wurtzite AsGa in P6₃mc, P = 1 GPa by PBE => calculated minimum direct band gap 0.257 eV [experimental value: AsGa (cubic, F-43m) at ambient pressure: band gap = 1.42 eV (direct)]
double perovskite CuO₆Sr₂Te by SevenNet-0 (machine-learned potential) => average volume per atom 13.1 Å^3/atom [experimental value: volume = 12.49 Å³/atom (diffraction)]
Hf4Tl3 in P6/mmm by r2SCAN => density of states within about 0.2 eV of the Fermi energy 0.255 states/eV per atom
CuInO₂ in P4mm, P = 6 GPa by r2SCAN => calculated VBM–CBM gap 0.00 eV
ordered In₀.₅GaAl₀.₅O₃ in R3, biaxial ε∥ = -4.5%, (0001) plane by MACE-MPA-0 (machine-learned potential) => strain energy 57.97 meV atom⁻¹, mean in-plane stress (negative in compression) -21.15 GPa
ordered Sn₀.₁₂₅Ge₀.₆₂₅Si₀.₂₅ in P3m1 by PBE => lattice parameter a 4.083 Å, unit cell dimension c 13.47 Å, ρ_calc 4.595 g/cc, average nearest-neighbor distance ⟨dNN⟩ 2.470 Å
ordered TiSe₀.₂₅S₁.₇₅, ultrathin sheet by PBEsol => average nearest-neighbor distance ⟨dNN⟩ 2.409 Å, geometric thickness (center to center of the outermost atoms) 3.052 Å, lattice parameter a 6.721 Å, ⟨d⟩ from the Ti site to its 6 NNs 2.421 Å
Ge₂Mn₄Si₂Tb₃ in Immm by PBE => average volume per atom 18.4 Å^3/atom